Simulation summary

Q: What does HSE06 hybrid DFT give for AlGaHf$_{2}$In$_{2}$Ti$_{2}$ (Pmm2, no. 25)?
A: The E$_{f}$ is -0.34 eV atom⁻¹.

Task: estimate the PBEsol+DMFT result for AlCoMn$_{6}$ (P4/mmm, no. 123).
Answer: largest screened d-shell local moment in the paramagnetic phase 2.082 μ_B and largest instantaneous d-shell moment m$_{inst}$ 2.688 μ_B

Task: estimate the r2SCAN meta-GGA result for ordered W$_{0.25}$Mo$_{0.75}$N (C2/m, no. 12) (uniaxial strain ∥ [001]: -1%).
Answer: cell length a 12.42 Å, b 2.860 Å, lattice parameter c 4.900 Å, mass per unit volume 10.95 g/cm^3, average nearest-neighbor distance ⟨d$_{NN}$⟩ 2.160 Å and smallest first-neighbour distance of nitrogen 2.152 Å

Q: What does DFT-LDA give for carbon dioxide (CO$_{2}$) (P4$_{2}$/mnm, no. 136)?
A: The V/N is 12.1 Å3/atom.
Measurements on CO2 (Pa-3) find a volume of 14.82 Å³/atom (150 K, diffraction).

Q: What does r2SCAN meta-GGA give for Ag15P4S16Cl3 (I-43d) (-1.5% biaxial strain in the (110) plane) (remark: doubtful: the cells may differ in a second way, such as a distortion that only some of them made, so their differences needn't come from the stated change)?
A: The elastic strain energy is 0.065 meV per atom and the avg. in-plane stress (+ = tension) is -0.178 GPa.

Q: What does rSCAN give for ordered Hf$_{0.75}$Ti$_{0.25}$O$_{2}$ (Pm$\bar{3}$m, no. 221) (remark: doubtful: it includes the strain energy of another functional's geometry)?
A: The E$_{f}$ is -3.66 eV atom⁻¹.

Task: estimate the DFT-LDA result for tetragonal CHN (remark: doubtful: it relaxed to a cell whose proportions differ from the given one's by over 8%).
Answer: theoretical direct band gap 6.040 eV

Task: estimate the PBEsol+SOC result for Br$_{4}$Cl$_{2}$Cs$_{2}$Ru (I4/mmm, no. 139).
Answer: DOS within ~0.2 eV of E$_{F}$ 0.688 states/eV per atom, highest spin moment of any atom 1.383 μ_B and largest absolute orbital contribution to an atom's magnetic moment 0.227 μ_B

Task: estimate the r2SCAN meta-GGA result for Cu$_{2}$Fe$_{5}$Rh (I4/mmm, no. 139).
Answer: magnetization M 1.87 μ_B/atom

Q: What does r2SCAN meta-GGA give for H$_{6}$Mg$_{2}$Pb (P$\bar{3}$1m, no. 162)?
A: The hole effective mass (harmonic mean over directions) is 0.390 m_0, the Hill shear modulus is 22.97 GPa, the Young's modulus (Voigt–Reuss–Hill average) is 58.55 GPa, the stiffness matrix element C11 is 82.39 GPa and the stiffness matrix element C12 is 30.87 GPa.

Q: What does PBEsol+D3(BJ) give for Ca2MgO2I2 (C2/m)?
A: The E$_{f}$ is -2.47 eV atom⁻¹.

Task: estimate the r2SCAN meta-GGA result for ordered AlAs$_{0.8}$Sb$_{0.2}$ (I$\bar{4}$, no. 82).
Answer: E$_{f}$ -0.54 eV atom⁻¹

Task: estimate the HSE06 hybrid DFT result for BiGaPt$_{2}$Zr$_{2}$ (I$\bar{4}$2d, no. 122) (+2% isotropic strain within the (110) plane).
Answer: theoretical direct band gap 1.051 eV, hole effective mass (harmonic mean over directions) 0.382 m_0, elastic strain energy 12.18 meV per atom and avg. in-plane stress (+ = tension) 4.451 GPa

Q: What does G0W0+BSE give for Ba$_{2}$BiO$_{6}$Ta (C2/m, no. 12) (+1.5% strain along [001], no Poisson relaxation)?
A: The median energy of optical transitions is 6.395 eV.

Q: What does GGA-PBEsol give for Cd$_{2}$Mg$_{3}$S$_{6}$Zn (P3m1, no. 156)?
A: The total (electronic + ionic) dielectric constant is 8.1.

Task: estimate the r2SCAN meta-GGA result for RhSSb (Pmn2$_{1}$, no. 31) (lattice fixed to that of RhAsS).
Answer: incompressibility 233 GPa

Task: estimate the HSE06 hybrid DFT result for CaSn$_{2}$Te$_{3}$ (P$\bar{3}$m1, no. 164).
Answer: theoretical energy gap 1.03 eV

Task: estimate the GGA-PBEsol result for GdMnRuSn$_{2}$ (I$\bar{4}$m2, no. 119).
Answer: theoretical energy gap 0.00 eV

Task: estimate the r2SCAN meta-GGA result for Pt$_{3}$Ta (Pm$\bar{3}$m, no. 221).
Answer: theoretical energy gap 0.00 eV

Task: estimate the SevenNet-l3i5 (machine-learned potential) result for IrCuN4 (Cmmm).
Answer: E$_{f}$ 1.31 eV atom⁻¹

Task: estimate the MACE-MPA-0 (machine-learned potential) result for DyMg$_{3}$ (Fm$\bar{3}$m, no. 225) (remark: not the ground state).
Answer: V/N 24.4 Å3/atom
Experiment gives it a volume of 24.27 Å³/atom (diffraction).

Task: estimate the rVV10 result for C$_{18}$H$_{12}$ClN$_{3}$O$_{3}$ (P$\bar{1}$, no. 2) (pressure: 8 GPa).
Answer: softest optical mode frequency at q = 0 (negative if unstable) 36.96 cm-1

Task: estimate the PET-OMat-S (machine-learned potential) result for Al$_{5}$CoCu$_{2}$Ni$_{2}$ (P4mm, no. 99).
Answer: V/N 12.4 Å3/atom

Q: What does GGA-PBEsol give for TaHf6 (I4/mmm)?
A: The Hill shear modulus is 38.78 GPa, the Young's modulus (Voigt–Reuss–Hill average) is 104.7 GPa, the stiffness matrix element C11 is 178.9 GPa, the stiffness matrix element C12 is 62.05 GPa, the stiffness matrix element C13 is 106.6 GPa and the stiffness matrix element C33 is 139.3 GPa.

Task: estimate the CHGNet 0.3.0 (machine-learned potential) result for GeSi$_{5}$ (P$\bar{3}$m1, no. 164).
Answer: softest optical mode frequency at q = 0 (negative if unstable) 41.47 cm-1

Task: estimate the PBEsol+SOC result for MoFe3 (P63/mmc).
Answer: magnetization M 0.26 μ_B/atom

Task: estimate the DFT-LDA result for As$_{4}$Pt$_{4}$Zr$_{3}$ (I$\bar{4}$2m, no. 121) (lattice fixed to that of Zr$_{3}$Pt$_{4}$Sb$_{4}$) (remark: doubtful: the gap is so narrow that the bands may be crossed or inverted).
Answer: theoretical energy gap 0.02 eV

Task: estimate the GGA-PBEsol result for CSnTi$_{2}$ (Ama2, no. 40).
Answer: V/N 18.1 Å3/atom

Task: estimate the N12 result for Sc2CuGa3 (P3m1).
Answer: E$_{f}$ -0.62 eV atom⁻¹

Q: What does HSE06 hybrid DFT give for Cd4Mg3S6Se (R3m)?
A: The theoretical direct band gap is 2.155 eV.

Q: What does r2SCAN meta-GGA give for HfN$_{2}$V (Pmmn, no. 59) (remark: not the ground state; doubtful)?
A: The V/N is 10.3 Å3/atom.

Task: estimate the PBEsol+DMFT result for BrNiO$_{3}$Sr$_{2}$ (P4/nmm, no. 129) (lattice fixed to that of Sr$_{2}$NiO$_{3}$Cl).
Answer: largest screened d-shell local moment in the paramagnetic phase 0.885 μ_B, largest instantaneous d-shell moment m$_{inst}$ 1.439 μ_B and effective mass enhancement 2.684